Formula; Space group; Case; Theory; Remark; Result; experiment
GeIr₃Ni₃Si₂; #174; -1.5% biaxial strain in the (0001) plane; PET-OMat-S (machine-learned potential); -; "energy relative to the unstrained structure 4.130 meV/atom; average in-plane stress (tensile positive) -3.622 GPa"; -
MoAg6; Fm-3m; -0.5% uniaxial strain along [111]; PBEsol; -; cell volume per atom 18.6 Å3/atom; -
BaS₃Zr; #194; -; PET-OMat-S (machine-learned potential); -; cell volume per atom 26.0 Å3/atom; -
alpha-ThSi2-type LaSi₂; -; -; PBE; -; cell volume per atom 21.7 Å3/atom; -
Br₂LaZr; #160; -0.5% biaxial strain in the (0001) plane; PBE+D3(BJ); doubtful: the average over energy may be far from the value at the Fermi level itself, and can even change the other way; mean density of states in a window of roughly ±0.2 eV centred on E_F 1.112 states/eV per atom; -
Cd₃MgS₂Se₂; #38; -1.2% biaxial strain in the (010) plane; PBEsol; -; cell volume per atom 25.4 Å3/atom; -
AlGaP₂Pt₁₀; #47; +1.5% uniaxial strain along [100]; WC; -; mean density of states in a window of roughly ±0.4 eV centred on E_F 0.203 states/eV per atom; -
As₃Ga₂In₄P₃; #8; -2% uniaxial strain along [001]; PBEsol; -; "energy relative to the unstrained structure 1.914 meV/atom; uniaxial stress σ (positive in tension) -1.181 GPa"; -
BaCaHf₂O₆; #121; on the lattice of SrCaHf2O6; HSE06@PBE; -; theoretical bandgap energy 5.99 eV; -
LiO; P42/mmc; on the lattice of AgO; PBEsol; -; "mean density of states in a window of roughly ±0.2 eV centred on E_F 1.220 states/eV per atom; average Fermi velocity 2.293 10⁵ m/s"; -
SiYb; #63; +2% biaxial strain in the (100) plane; PBE; -; "cell parameter a 4.447 Å; cell parameter along the b axis 10.88 Å; lattice parameter c 3.954 Å; ρ_calc 6.985 g/cc; mean nearest-neighbour distance 2.772 Å; minimum first-shell coordination distance d_min of Yb 3.074 Å"; "SiYb (Cmcm): a = 4.19, c = 3.77 Å (on the paper's own axes); unstrained SiYb (Cmcm): density 8.169 g/cm³ (X-ray)"
zinc-blende CdSe; -; -; PBE; -; "ρ_calc 5.328 g/cc; mean nearest-neighbour distance 2.686 Å; cell parameter a 6.202 Å; mean distance between the selenium site and the 4 closest atoms 2.686 Å"; density 5.66 g/cm³ (zinc blende), a = 6.081 Å (cubic)
cubic GaSb; -; -; LAK; -; theoretical lowest direct band-gap energy E_dir 0.178 eV; band gap 0.72 eV (cubic, 300 K)
beta-AuTi₃; #223; -0.8% biaxial strain in the (001) plane; PET-MAD-S 1.6 (machine-learned potential); -; cell volume per atom 16.4 Å3/atom; unstrained AuTi3 (Pm-3n): volume 16.54 Å³/atom (diffraction)
AuCsSe; #63; +2.25% biaxial strain in the (001) plane, other dimensions held; PBEsol; -; effective mass of electrons 0.36 m_e; -
Si₂Sn; #44; +3.38% shear strain between [010] and [001]; rev-vdW-DF2; -; "harmonic mean of the directional hole effective masses 0.127 m_e; energy relative to the unstrained structure 4.847 meV/atom; σ_shear 1.819 GPa"; -
FeCoB2; Pmn21; -; PBE; -; "mean density of states in a window of roughly ±0.4 eV centred on E_F 0.669 states/eV per atom; spin polarization near the Fermi level -48.44 %; largest local spin magnetic moment μ_spin 1.211 μ_B; total-energy difference E − E(ordered P21/m) -3.637 meV/atom"; -
zinc-blende GaAs; F-43m; -3% uniaxial strain along [111]; PBE+D3(BJ); -; cell volume per atom 23.0 Å3/atom; unstrained GaAs (F-43m): volume 22.59 Å³/atom (diffraction)
ordered In₀.₁₂₅Al₀.₈₇₅N; #123; -; PBEsol; -; theoretical lowest direct band-gap energy E_dir 3.601 eV; -
BiKLa; #139; +4.5% shear strain between [001] and [100]; PET-OMAD-S (machine-learned potential); -; "energy relative to the unstrained structure 1.963 meV/atom; σ_shear 0.348 GPa"; -
ordered Li₀.₅Cs₀.₅Br; #123; -; AM05; doubtful: it includes the strain energy of another functional's geometry; formation energy -1.65 eV atom⁻¹; -
BiNa₆P; #187; +2.25% biaxial strain in the (0001) plane, other dimensions held; PBEsol; -; frequency of the lowest Γ-point optical mode (negative values denote imaginary frequencies) 49.85 cm^-1; -
O₄SiTi; #216; -; GW (G0W0@PBE); -; theoretical bandgap energy 7.10 eV; -
Li₂O₆TiW; #146; -; PBEsol; -; Debye temperature from elastic constants 437.3 K; -
C₃CrTa₂; #71; +1% biaxial strain in the (001) plane; PBEsol; -; magnetization M 0.34 μB/atom; -
LiAlO2; P41212; -; rigid-ion Morse (force field); -; bulk modulus 126 GPa; -
CsFeS₂; #71; +1% uniaxial strain along [010]; r²SCAN+rVV10; -; magnetization M 0.00 μB/atom; -
AgBiHN; #160; -; rev-vdW-DF2; -; formation energy 0.57 eV atom⁻¹; -
K₃Nb₂O₉Ta; #99; +2% uniaxial strain along [110]; HSE06@PBE; -; theoretical bandgap energy 3.40 eV; -
Mn3Sn; I4/mmm; -; rSCAN; -; "mean density of states in a window of roughly ±0.2 eV centred on E_F 0.480 states/eV per atom; average Fermi velocity 3.423 10⁵ m/s; spin polarization near the Fermi level -57.12 %; largest local spin magnetic moment μ_spin 3.683 μ_B"; Mn3Sn (hexagonal, AB-stacked breathing kagome, P63/mmc): ordered moment 3 μB (for Mn, neutron diffraction)
Br₂CaH₁₂O₆; #150; +0.5% uniaxial strain along [0001]; vdW-DF-cx; -; cell volume per atom 10.2 Å3/atom; unstrained Br2CaH12O6 (P321): volume 11.04 Å³/atom (diffraction)
As₂Cl₂Co₂Ni; #8; +1.5% shear strain between [010] and [001]; PBE; -; "mean density of states in a window of roughly ±0.4 eV centred on E_F 0.680 states/eV per atom; energy relative to the unstrained structure 0.351 meV/atom; σ_shear 0.426 GPa"; -